Simulation summary

## orthorhombic germyl chloride (GeH<sub>3</sub>Cl) (Cmc2<sub>1</sub>), at 4 GPa
HSE06+D3 results
lowest optical phonon at the zone centre (negative if imaginary): 66.49 cm⁻¹

## trigonal SrMgNi<sub>2</sub>Si<sub>2</sub> (P-3m1)
DFT-PBEsol results
volume: 17 Å³ per atom

## cubic Rb<sub>2</sub>MnFeC<sub>6</sub>N<sub>6</sub> (Fm-3m), -0.5% uniaxial strain along [111]
r²SCAN-L results
density of states within about 0.4 eV of the Fermi level: 0.257 states/eV per atom
spin polarisation near the Fermi level: -99.05 %
largest spin moment on one atom: 0.935 μB

## orthorhombic aluminum tetraoxycarbide (Al<sub>4</sub>CO<sub>4</sub>) (Cmc2<sub>1</sub>), +0.5% uniaxial strain along [001]
DFT-r2SCAN results
lattice constant a: 5.729 Å
lattice constant b: 8.517 Å
lattice constant c: 9.136 Å
density: 2.741 g/cm³
mean distance to the nearest neighbour: 1.799 Å
shortest distance from C to its first shell of neighbours: 1.898 Å
experimental value: Al4CO4 (Cmc21): a = 5.76, b = 8.537, c = 9.121 Å (diffraction, on the paper's own axes)